Simulation summary

crystal; symmetry; system; method; remark; result
Ba₆HfO₈; Fm3̄m, cubic; -; DFT (r2SCAN); -; ΔE_f -3.00 eV atom⁻¹
ErCu₂ScTe₄; P2/m, monoclinic; -; r²SCAN+rVV10; 4f moments left out; magnetic moment 0.00 μB/atom
Cu2MgSiTe3Se; Cm; (001) surface; r²SCAN+rVV10; -; γ_surf 0.45 J/m²
ZrMnPt₆; Fm3̄m, cubic; -; DFT (r2SCAN); -; average volume per atom 15.7 Å^3/atom
Rb₂TiW₃O₁₂; R3̄m, rhombohedral; -; DFT (r2SCAN); -; ΔE_f -2.54 eV atom⁻¹
Ti₂ReZn; Fm3̄m, cubic; -; DFT (r2SCAN); -; ΔE_f -0.36 eV atom⁻¹
2H-BaNiO3; P63/mmc; (10-10) surface, slab: large; DFT (r2SCAN); -; r2SCAN-calculated hydrogen adsorption energy ΔE_H -0.89 eV
wolframite-type gallium tantalate; -; Cu interstitial (Cuᵢ); r²SCAN, against HSE06's band edges; -; "donor ionisation energy (E_C − E_D) 0.57 eV; ionization energy of the deepest defect level, measured from the nearer band edge 2.23 eV"
YAlO₃ (yttrium orthoaluminate); Pnma, orthorhombic; -; an estimate of Ce³⁺'s light (r²SCAN+U ΔSCF and a learned potential's force constants, scaled to measurement); -; estimated E_em (Ce³⁺, 5d→4f) 3.96 eV
Ti5TaB3; C2/m; -; DFT (r2SCAN); -; "crystallographic density D_x 5.69 g/cm3; E_coh per atom 5.85 eV atom⁻¹; electronic density of states at the Fermi level N(E_F) 0.703 per eV per atom"
AgIn4GaSe8; P-42m; (001) surface; r²SCAN+rVV10; may be polar; γ_surf 0.41 J/m²
Ti6O; P-31m; -; DFT (r2SCAN); -; "crystallographic density D_x 4.72 g/cm3; E_coh per atom 5.28 eV atom⁻¹; electronic density of states at the Fermi level N(E_F) 0.625 per eV per atom"
Li₄Mo₃O₈; C2, monoclinic; -; r²SCAN+U+rVV10; -; "highest magnetic moment on any atom 1.04 μB; magnetization 0.00 T"
TiV₂O₄; Fd3̄m, cubic; neutral vacancy on the Ti sublattice (v_Ti); r²SCAN+U; -; change in net magnetic moment per vacancy 2 μB
WCr2; I4/mmm; (001) surface, no spin; DFT (r2SCAN); -; γ_surf 4.02 J/m²
Zr₂TaGe₂; P4/mbm, tetragonal; -; DFT (PBEsol); -; "crystallographic density D_x 9.43 g/cm3; ΔE vs. competing phases 13 meV per atom; electronic density of states at the Fermi level N(E_F) 0.39 per eV per atom"
CoTaTe₂; P2₁/c, monoclinic; -; r²SCAN+rVV10; -; magnetic moment 0.00 μB/atom
K₃AlTe₃; P2₁/c, monoclinic; -; DFT (r2SCAN); -; magnetic moment 0.00 μB/atom
Zr₃WN₆; R3, rhombohedral; -; DFT (r2SCAN); -; "crystallographic density D_x 7.14 g/cm3; E_coh per atom 6.77 eV atom⁻¹"
Bi₄SiSe₇; P3̄m1, trigonal; Cu interstitial (Cuᵢ); a hydrogen-like model (on r²SCAN+rVV10's band mass); a hydrogen-like estimate; donor ionisation energy (E_C − E_D) 0.00 eV
Tl2SrO2; R-3m; -; r²SCAN+rVV10; -; ΔE_f -1.66 eV atom⁻¹
Th₃AsN₃; R3m, rhombohedral; -; hybrid DFT (HSE06); -; calculated E_gap 1.55 eV
Fe₈Co₂Si; C2/m, monoclinic; (511̄) surface; DFT (r2SCAN); -; γ_surf 2.40 J/m²
Cu₂FeSiSe₄; I4̄2m, tetragonal; -; DFT (r2SCAN); -; bulk modulus B 72 GPa